First-principles data

Pd2YSb2 (100) surface [#129], 8.9 Å thick film by r2SCAN+rVV10 (remark: doubtful: it includes the strain energy of another functional's geometry) → surface energy 0.87 J/m2
Ba3SrTa2O9 [P-3m1] by DFT-PBE → volume 16.0 Å³/atom; vs measured: Ba3SrTa2O9 (P63/mmc): volume = 16.34 Å³/atom (diffraction)
CdHgSTe (11-20) surface [#160], 6.7 Å thick film by DFT-PBE → surface energy 0.17 J/m2
Zr2N2O [#8] by HSE06@PBE → computed band gap 2.92 eV
InP by GW (G0W0 from PBE) → computed band gap 0.84 eV; vs measured: band gap = 1.34 eV (zinc blende, 300 K)
Nb, (001) thin film, about 12 Å thick, with iron in place of the outermost niobium by r2SCAN+rVV10 → work function 4.34 eV
CdCaF4 [#12] by PBEsol+D3 → mean electron effective mass 0.52 m_e
Si2GeO6 [#5] by PW91 (remark: doubtful: it includes the strain energy of another functional's geometry) → energy of mixing from SiO2 and GeO2 in the P3221 structure 13.51 meV/atom
Ge5Si7 [#156], neutral Ge vacancy defect (site 4 of 5), 36-atom simulation cell by DFT-PBEsol (remark: doubtful) → net spin moment of the cell 0.169 μB, largest spin moment on one atom 0.012 μB
PbO [#31], two-dimensional structure, 1-layer by HSE06@PBE → electron affinity 2.27 eV
ZnPbO2 [#99] by DFT-r2SCAN → computed band gap 1.78 eV
Li2SeO4 [#14] by PBE0@PBE → computed band gap 7.18 eV
tiemannite (HgSe), (110) facet, 4.3 Å thick film by DFT (LDA) (remark: doubtful: it includes the strain energy of another functional's geometry) → surface energy 0.25 J/m2
InAlGaLi3O6 [#8] by MACE-MPA-0 (machine-learned potential) → shear modulus (Hill average) 70.11 GPa, Young's modulus (Hill average) 174.7 GPa, highest zone-centre vibration of the computed cell 635.2 cm⁻¹, energy of mixing from Li3GaAl2O6 and Li3GaIn2O6 in the C2/m structure 22.65 meV/atom, Poisson's ratio (Hill average) 0.246, longitudinal speed of sound in a polycrystal 6.654 km/s
Cr2SOBr2, two-dimensional structure by DFT (LDA) → net magnetic moment 1.00 μB/atom
ZnSe, In incorporated on the Zn sublattice, on 1 of 16 sublattice sites by MACE-MPA-0 (machine-learned potential) → substitution energy 0.77 eV